## rhombohedral ordered Ga₀.₅Al₀.₅BN₂ in R3m, No. 160, -0.5% biaxial strain parallel to (0001)
r2SCAN results
V/N: 8.3 Å3/atom

## B1 CdS, uniaxial [110] strain of -0.5%
PBEsol results
V/N: 19.7 Å3/atom
experimental value: unstrained CdS (F-43m): volume 24.81 Å³/atom (diffraction)

## CaMgRh2N2 in Fmmm
HSE06 results
N(E) within ~0.4 eV of EF: 0.319 states/eV per atom

## cubic Sc₃GeO in Pm3̄m, No. 221
HISS results
theoretical electronic band gap: 0.00 eV

## Mg3HgS4 in Cmmm, +3.6% shear strain between [100] and [010]
AM05 results
strain energy Es: 3.032 meV/atom
shearing stress: 1.472 GPa

## cubic Sc₂ZnIn in Fm3̄m, No. 225
SOGGA results
theoretical electronic band gap: 0.00 eV

## tetragonal Cs₂MgH₄ in I4/mmm, No. 139
PBEsol+SOC results
E_form: -0.29 eV per atom

## KCN in Pmmn
vdW-DF3-opt1 results
V/N: 21.3 Å3/atom

## trigonal Mg₂Y₂LuIn in P3̄m1, No. 164, -1.5% biaxial strain parallel to (0001)
OFR2 results
V/N: 24.9 Å3/atom

## rock-salt ScN in Fm3̄m, No. 225, uniaxial [111] strain of +1.5%
PET-MAD-S 1.6 (machine-learned potential) results
remark: without LO-TO splitting
maximum zone-center phonon frequency (no LO-TO splitting): 354 cm-1
experimental value: ScN (Fm-3m): highest zone-centre phonon 340.7 cm⁻¹ (film, spectroscopic ellipsometry)

## MgOCl in C2/m
r2SCAN+rVV10 results
remark: doubtful: it includes the strain energy of another functional's geometry
E_form: -1.99 eV per atom

## zinc-blende ZnSe, uniaxial [001] strain of +1.5%
r2SCAN results
remark: without LO-TO splitting
maximum zone-center phonon frequency (no LO-TO splitting): 204 cm-1
experimental value: unstrained ZnSe (zinc blende, F-43m): highest zone-centre phonon 205 cm⁻¹ (powder, 300 K, Raman scattering)

## trigonal CdIr₂Sn₂ in P3̄m1, No. 164, +2% biaxial strain parallel to (0001)
CHGNet 0.3.0 (machine-learned potential) results
lowest optical phonon frequency at Γ (imaginary shown as negative): -47.28 cm-1

## Ba6S5Te in C2/m
r2SCAN results
smallest first-neighbour distance of sulfur: 3.129 Å
distance from S to its farthest first-shell neighbor: 3.306 Å

## orthorhombic CdZnGe in Cmcm, No. 63
BEEF-vdW results
remark: doubtful: it relaxed to a cell whose proportions differ from the given one's by over 8%
V/N: 23.0 Å3/atom

## orthorhombic In₃BP₂As₂ in Amm2, No. 38
mTASK results
remark: doubtful: the gap is so narrow that the bands may be inverted
mh* (harmonic average over directions): 0.088 m0

## monoclinic Pb₇Sn₃ in C2/m, No. 12, -1% biaxial strain parallel to (001)
r2SCAN results
lowest optical phonon frequency at Γ (imaginary shown as negative): 19.66 cm-1

## Ag2CaPbBr6 in R3
HSE06 results
ρ: 4.960 g/cm³
nearest-neighbor distance averaged over all atoms: 2.861 Å
length of lattice vector a: 7.387 Å
unit-cell edge length c: 20.03 Å
avg. NN distance at the Ag site (6 neighbors): 2.935 Å

## hexagonal Ta₂VN₃ in P6̄2c, No. 190
r2SCAN+SOC results
E_form: -1.26 eV per atom

## tetragonal MgLaGe₂ in P4/mmm, No. 123
r2SCAN results
E_form: -0.47 eV per atom

## tetragonal Co₂AlSi in P4/mmm, No. 123
HSE12s results
V/N: 11.0 Å3/atom

## orthorhombic KBa₂BiO₅ in Immm, No. 71, -2% biaxial strain parallel to (010)
HLE17 results
theoretical Eg (direct): 1.946 eV

## tetragonal Ba₂Y₂LiAg₃ in I4mm, No. 107, uniaxial [001] strain of -0.5%
MACE-MPA-0 (machine-learned potential) results
remark: without LO-TO splitting
maximum zone-center phonon frequency (no LO-TO splitting): 279 cm-1

## Zr2Zn in C2/m
HSE06 results
N(E) within ~0.4 eV of EF: 0.663 states/eV per atom